Lu2SiSe [R-3m] by PBEsol -> elastic Debye temperature 271.1 K
trigonal Mg₂Hg₂SSe₃ [P3m1] by r2SCAN -> elastic Debye temperature 187.5 K
NiAs-type NbS [P63/mmc] by PBEsol -> elastic Debye temperature 537.4 K
rhombohedral BeMg₃S₂Te₂ [R3m] by r2SCAN -> elastic Debye temperature 282.4 K
monoclinic GaB₃NPAs₂ [Cm] by PET-OMAD-S+D3(BJ) (machine-learned potential) -> elastic Debye temperature 662.4 K
HfSnO4 [Cmmm] by HSE06 -> elastic Debye temperature 521.6 K
VCd3 [Pm-3m] by r2SCAN -> elastic Debye temperature 218.9 K
monoclinic strontium scandium silver telluride (SrScAgTe₃) [P2₁/m] by PBEsol -> elastic Debye temperature 185.5 K
Ag2LiSbS4 [I-42m] by PBEsol -> elastic Debye temperature 200.2 K
orthorhombic In₆AsSb₅ [Pmm2] by PBEsol -> elastic Debye temperature 197.8 K
hexagonal VCu₃ intermetallic [P6₃/mmc] by MACE-MPA-0 (machine-learned potential) (remark: not the ground state) -> elastic Debye temperature 354.1 K
γ-TiAl [P4/mmm] by HSE06 -> elastic Debye temperature 608.5 K
cubic plutonium sulfide (PuS) [Pm3̄m] by r2SCAN -> elastic Debye temperature 245.2 K
orthorhombic Zr₃Bi₂Ga intermetallic [Cmcm] by PBEsol -> elastic Debye temperature 227.6 K
trigonal CaGe₂S₃ [P3̄m1] by r2SCAN -> elastic Debye temperature 418.4 K
orthorhombic zirconium iridium silicide (ZrIrSi) [Pnma], on the lattice of NbIrSi by r2SCAN -> elastic Debye temperature 482.8 K
MgCd2SSe2 [Imm2] by r2SCAN -> elastic Debye temperature 214.4 K
monoclinic Ba₂Pd₂Ag intermetallic [C2/c] by r2SCAN -> elastic Debye temperature 168.4 K
orthorhombic BiSbO₄ [Cmmm] by PBEsol -> elastic Debye temperature 385.1 K
monoclinic francium silver copper sulfide (FrAg₂CuS₂) [C2/m] by HSE06 -> elastic Debye temperature 111.2 K
orthorhombic TaNb intermetallic [Pmm2] by PBEsol -> elastic Debye temperature 266.7 K [experiment: TaNb (alloy, Im-3m): Debye temperature = 260 K (calorimetric, low-temperature specific heat)]
orthorhombic strontium nickel antimonide (Sr₄Ni₃Sb) [Pmm2] by PBEsol -> elastic Debye temperature 214.8 K
LuHOSe [P21/m] by r2SCAN -> elastic Debye temperature 293.2 K
Ga2TaBiO8 [Cmmm], at 6 GPa by r2SCAN -> elastic Debye temperature 519.0 K